Formula  Symmetry  Method  Volume [Å³/atom]  experimental value
triclinic InAsO₄·H₂O  P-1  DFT-r2SCAN  11  -
monoclinic Mn₄O₈Sr  C2/m  r2SCAN+U  14  -
orthorhombic F₆InK₂Mo  Pmmn  r2SCAN+U+rVV10  19  -
NaCl-type SeZn  -  DFT-r2SCAN  19  SeZn (F-43m): volume = 22.76 Å³/atom (diffraction)
orthorhombic ordered Hg₀.₂₅Cd₀.₇₅O  Pmn2₁  DFT-r2SCAN  17  -
orthorhombic La₂N₄W  Fddd  DFT-r2SCAN  17  -
Li2TiGeO5  P4/nmm  DFT-r2SCAN  11  -
NaO₆Si₂V pyroxene  -  r2SCAN+U  11  volume = 10.67 Å³/atom (296 K, diffraction)
orthorhombic O₄Se₃Y₄  Amm2  DFT-r2SCAN  18  -
tetragonal AgF₄Sr  I4/mcm  DFT-r2SCAN  15  -
xenotime-type AsHoO₄  -  DFT-r2SCAN  13  -
half-Heusler RhScTe  -  DFT-r2SCAN  21  -
trigonal MgP₂Zn₂  P-3m1  DFT-r2SCAN  17  -
Na2ZrSi4O11  C2/c  DFT-r2SCAN  13  volume = 12.78 Å³/atom (diffraction)
monoclinic B₂Ba₂O₆Sr  C2/m  DFT-r2SCAN  15  -
tetragonal ordered Hg₀.₅Cd₀.₅Te  I-42d  r2SCAN+rVV10  35  -